GLLB-SC run on δ-gallium selenide [P6₃mc, No. 186], +4.5% shear, axes [11̄00] and [112̄0] finished: directionally averaged hole effective mass (harmonic mean) = 0.322 m_e [lab value: GaSe (P63mc): hole mass = 1.17 m_e (film, 3 layers, in the basal plane, room-temperature ARPES)]
PBEsol run on Bi₂FeScO₆ [P4/mmm, No. 123], at the lattice parameters of Bi₂FeAlO₆ finished: net magnetic moment μ = 0.1 μB/atom
r²SCAN+D3(BJ) run on C4H5N3O2 [P1], at 1.5 GPa (remark: without LO-TO splitting) finished: highest Γ-point phonon frequency = 3249 cm⁻¹
PET-OMat-S (machine-learned potential) run on Ti₅Pt₄NiGe₅ [R3m, No. 160], pressurized to 3 GPa finished: volume per atom = 17 Å3/atom
PBEsol run on Al₅Sb₃Se₃ [Pmm2, No. 25], uniaxial strain ∥ [010]: +1.6% finished: volume per atom = 28 Å3/atom
HSE06 run on KBa₂BiO₅ [Immm, No. 71], biaxial ε∥ = -1.5%, (010) plane finished: maximum distance from Bi to its first-shell neighbors = 2.104 Å, out-of-plane strain normal to (010) = 1.211 %
PBEsol run on MoCo [R3̄m, No. 166] (remark: not the ground state) finished: DOS within ~0.2 eV of EF = 1.194 states/eV per atom, mean Fermi velocity ⟨vF⟩ = 4.327 10⁵ m/s, spin polarisation near the Fermi level = -1.24 %, largest local spin magnetic moment μ_spin = 0.325 μ_B
HSE06+D3 run on Ga₆TeSe₂S₃ [P3m1, No. 156] finished: calculated energy band gap = 0.9 eV
PBEsol run on ordered ZnSe₀.₂Te₀.₈ [I4̄m2, No. 119] finished: bulk modulus B = 53 GPa
LDA (VWN) run on Co₄Si [I4/m, No. 87], FM configuration finished: net magnetic moment μ = 0.7 μB/atom
GW (G0W0 from HSE06) run on Nb₂PbO₆ [C2/c, No. 15] finished: calculated energy band gap = 4.6 eV
HSE12 run on SiH₃Cl (monochlorosilane) [Cmc2₁, No. 36] finished: electron band mass = 0.70 m_e
r2SCAN run on Mn₂HfWO₈ [Cmmm, No. 65] (remark: doubtful) finished: electron band mass = 1.51 m_e
TM run on Mn₂Au₃ [I4/mmm, No. 139], biaxial ε∥ = +1%, (001) plane finished: net magnetic moment μ = 1.6 μB/atom
PBEsol run on ordered Hf₀.₅Zr₀.₂₅Ti₀.₂₅O₂ [Pm, No. 6], uniaxial strain ∥ [001]: +2% finished: directionally averaged hole effective mass (harmonic mean) = 2.791 m_e, strain energy Es = 0.983 meV atom⁻¹, stress along the uniaxial loading direction (positive for tension) = 0.864 GPa
HSEsol run on C10H10Fe [P21/c], at 4 GPa finished: calculated energy band gap = 4.9 eV
PBEsol run on PtAuAg₂ [R3̄m, No. 166], uniaxial strain ∥ [0001]: +1.2% (remark: doubtful) finished: strain energy Es = 1.142 meV atom⁻¹
PET-OMAD-S (machine-learned potential) run on ZrPtAl [P6̄2m, No. 189] finished: c44 = 79.42 GPa, Poisson's ratio νH in the Hill approximation = 0.390, longitudinal wave speed cL in a polycrystal = 4.450 km/s, polycrystalline shear wave velocity = 1.887 km/s, elastic-constant Debye temperature TD = 244.9 K
PBEsol run on HfV₂C₂ [R3̄m, No. 166] finished: volume per atom = 11 Å3/atom
PBEsol run on NiCo₂HfO₆ [R3, No. 146] finished: largest local spin magnetic moment μ_spin = 1.436 μ_B
vdW-DF3-opt2 run on Sn₄Ge₂S₃Te₃ [P2/m, No. 10], pressurized to 4.5 GPa finished: volume per atom = 25 Å3/atom
WC run on Y₃GaO [Pm3̄m, No. 221] finished: DOS within ~0.2 eV of EF = 0.522 states/eV per atom
r²SCAN+D3(BJ)-ATM run on ScAuIn₅ [P4/mmm, No. 123] finished: heat of formation = -0.3 eV atom⁻¹
rVV10 run on TiFe₄Ir [F4̄3m, No. 216] (remark: without LO-TO splitting) finished: highest Γ-point phonon frequency = 394 cm⁻¹